First-principles data

formula; space group; case; theory; result; experimental value
CsSc(SeO₃)₂; Pnma, no. 62; based on the r2SCAN crystal structure; r2SCAN with independent particles and HSE06's gap, where absorption reaches 1 per μm; calculated optical (excitonic) gap 5.90 eV; optical gap 5.2 eV (298 K, UV-vis diffuse reflectance)
AlB2-type NbB₂; P6/mmm, no. 191; -; PBE; formation energy from the elements -0.73 eV/atom; formation enthalpy -180 kJ/mol (give or take 0.016, one of five measurements, from −0.60 to −0.85 eV, at 298 K)